DFT results

Formula, Symmetry, Case, Functional, Remark, Result, experimental value
(100)-oriented Zr2Co2Sn surface, Cmmm, 7.8 Å thick layer, PBEsol, -, density of states within about 0.2 eV of the Fermi level 0.782 states/eV per atom, -
(110)-oriented NbCu2Zn3 surface, P4/mmm, 6.0 Å thick layer, r2SCAN, -, computed band gap 0.00 eV, -
Cu2Sb2S5, C2/m, "nanosheet, layer count 1", rVV10, -, cleavage energy 0.38 J/m2, -
Fe7InC2, Fm-3m, -, PBEsol, -, volume 10.7 Å³/atom, -
Sc2PdAg, P4/mmm, "point defect V_Ag^0, 32-site supercell, all Δμ = 0 relative to the elemental phases", HSE06, doubtful: it includes the strain energy of another functional's geometry, defect formation energy 1.36 eV, -
Pb2As3O6Br, P2_1/m, -, r²SCAN0, -, computed widest gap near the Fermi level 5.426 eV; computed gap between filled and empty levels 5.426 eV, -
beta-B3Si, -, -, vdW-DF2, -, computed widest gap near the Fermi level 1.611 eV; computed gap between filled and empty levels 1.611 eV, band gap 2.0 eV (diffuse reflectance)
Hf4ZnGa, P4/mcc, -, vdW-DF3-opt1, -, density of states within about 0.4 eV of the Fermi level 1.077 states/eV per atom, -